Formula  Symmetry  Case  measured  Functional  Remark  Result
Si₃GeS₄Se₄  P1  -  -  GGA-PBEsol  -  electron effective mass m* 0.65 m_e
Ti₂CN  Pmmn  (001) face, 12.0 Å film  -  GGA-PBE  doubtful: it includes the strain energy of another functional's geometry  surface formation energy 3.7 J m⁻²
SrPtAs  P63/mmc  neutral Pt vacancy, 24-atom cell, from the pure elements  -  r²SCAN  -  ΔEf 1.2 eV
MnP-type PtGe  -  -  a = 5.719, b = 3.697, c = 6.084 Å (diffraction, on the paper's own axes)  GGA-PBEsol  -  unit cell dimension a 5.750 Å; lattice constant b 3.693 Å; length of lattice vector c 6.095 Å; ρ 13.74 g/cm3; average distance from each atom to its closest neighbor 2.489 Å; avg. distance from Pt to its 10 NNs 2.736 Å
h-BN-type MgO  -  (112̄0) face, 8.8 Å film  bulk MgO (Fm-3m): band gap 7.8 eV (direct)  HSE06@PBE  -  calculated direct gap Eg,dir 4.551 eV
NaMgAs  P4/nmm  (001) surface, 7.2 Å film  -  GGA-PBEsol  -  electron affinity 2.0 eV
Sb₄AsPS₄  Cm  Cl at the S position (Cl(S)) (site 4 of 4), 1 in 12  -  GGA-PBEsol  -  unit cell dimension a 10.63 Å; lattice constant b 3.915 Å; length of lattice vector c 11.97 Å; ⟨d⟩ from the doped site to its 3 NNs 2.877 Å; ΔV_atom/V_atom 0.001 %
Hf₂Ge  I4/mcm  -  a = 6.596, c = 5.291 Å (polycrystal, X-ray powder diffraction)  GGA-PBEsol  -  unit cell dimension a 6.555 Å; length of lattice vector c 5.268 Å; ρ 12.61 g/cm3; average distance from each atom to its closest neighbor 2.748 Å; shortest interatomic distance 2.634 Å
AlCu  R3̄m  -  AlCu (C2/m): volume 14.03 Å³/atom (diffraction)  EAM (force field)  -  volume 13 Å^3/atom
Sc₃In₂GaN₆  P3m1  -  -  GGA-PBEsol  -  elastic constant C33 126.7 GPa; elastic constant C44 63.45 GPa; highest Γ-point phonon frequency of the simulation cell 655.7 cm^-1; energy relative to the composition-weighted average of ScInN₂ and ScGaN₂ in their P3m1 forms 14.47 meV per atom
Sb4SSe3Te2  P1  neutral Se vacancy (site 3 of 3), 30-atom cell, from the pure elements  -  PET-OMAD-S+D3(BJ) (machine-learned potential)  -  ΔEf 1.7 eV
SiC  I4/mmm  neutral C vacancy, under +2% of biaxial strain in the (001) plane, 32-atom cell  -  GGA-PBE  -  density of electronic states g(E) within roughly 0.4 eV on either side of the Fermi level 0.111 states/eV per atom
Y₃LuO₆  Cm  -  -  GGA-PBEsol  -  formation enthalpy -3.6 eV per atom
chalcopyrite CuGaSe₂  I4̄2d  neutral Cu-on-Se antisite defect (Cu(Se)), 32-atom cell  -  GGA-PBE  doubtful: the moment doesn't fit the electron count, so bands are partly filled on this k-mesh  total magnetic moment per cell 0.666 μB; largest single-site spin moment (m_max) 0.077 μB
Cu6Hg3As4S12  R3  neutral As vacancy (site 2 of 2), 25-atom cell  -  GGA-PBE  -  mean outward relaxation of the nearest neighbours around the defect -0.037 Å; maximum change in position of a host atom 0.248 Å
L12 Pt₃Fe  Pm3̄m  (111) face, 6.7 Å film  -  r²SCAN  not the ground state  density of electronic states g(E) within roughly 0.2 eV on either side of the Fermi level 0.827 states/eV per atom; spin polarisation of the electronic states near the Fermi level -32.17 %; largest single-site spin moment (m_max) 3.510 μB
LaBi2FeO6  R3  neutral Fe-on-Bi antisite (site 1 of 2), 30-atom cell  -  PBE+U  -  total magnetic moment per cell 20 μB; largest single-site spin moment (m_max) 3.891 μB
CaLaCd2  Fm-3m  (110) surface, 5.4 Å film  -  r²SCAN  -  density of electronic states g(E) within roughly 0.2 eV on either side of the Fermi level 0.679 states/eV per atom
IrPtSi2  Pmn21  (100) surface, 3.5 Å film  -  r²SCAN  -  electron work function 4.8 eV
BiGaTa2Se8  P2  -  -  PET-OMAD-S+D3(BJ) (machine-learned potential)  -  volume 22 Å^3/atom
SnMgO₂  P2₁/m  (010) face, 5.3 Å film  -  PBE+D3(BJ)  doubtful: it includes the strain energy of another functional's geometry  surface formation energy 1.0 J m⁻²
GaAl4P5  Imm2  (100) surface, 3.9 Å film  -  r²SCAN  -  calculated direct gap Eg,dir 2.655 eV
Co₂Os  C2/c  -  -  PET-OMat-S (machine-learned potential)  -  isotropic shear modulus μ (Hill approximation) 133.8 GPa; Hill Young's modulus EH 339.6 GPa; highest Γ-point phonon frequency of the simulation cell 272.8 cm^-1; mixing energy relative to Os and Co in the P63/mmc structure 72.82 meV per atom; polycrystalline Poisson's ratio ν (Hill average) 0.269; longitudinal acoustic velocity (polycrystalline average) 5.400 km s⁻¹
TiIrSi  Pnma  (010) face, 5.8 Å film  -  LDA  -  electron work function 4.5 eV
PbTiCl₆  R3  2D form, 1 layer  -  LDA  -  hole effective mass (harmonic mean over directions) 1.472 m_e
GeTiO₄  P4̄2₁m  -  -  GGA-PBE  -  calculated electronic band gap 1.5 eV
Ni₂Cu  I4/mmm  -  -  GGA-PBEsol  -  density of electronic states g(E) within roughly 0.2 eV on either side of the Fermi level 1.387 states/eV per atom; ⟨vF⟩ 2.284 10⁵ m/s; spin polarisation of the electronic states near the Fermi level -70.70 %; largest single-site spin moment (m_max) 0.510 μB
Ca₂SiCO₆  R32  -  -  GGA-PBE  -  unit cell dimension a 5.264 Å; length of lattice vector c 16.98 Å
HfTiN₂  P4/mmm  Zr at the Ti position (Zr(Ti)), 12.5% Zr  -  GGA-PBE  -  density of electronic states g(E) within roughly 0.4 eV on either side of the Fermi level 0.377 states/eV per atom
B₆P  R3̄m  Si at the B position (Si(B)) (next to 5 B and 1 P), 1 in 24  -  MACE-MPA-0+D3(BJ) (machine-learned potential)  -  substitution energy E_sub 2.0 eV
Ag₃As  P6₃/mmc  neutral Ag self-interstitial (Agᵢ), 24-atom cell  -  r²SCAN  -  maximum change in position of a host atom 0.729 Å
GaAl₃O₆  P1  Si at the Al position (Si(Al)) (site 2 of 3), 1 in 9  -  rSCAN  doubtful: it includes the strain energy of another functional's geometry  substitution energy E_sub 4.3 eV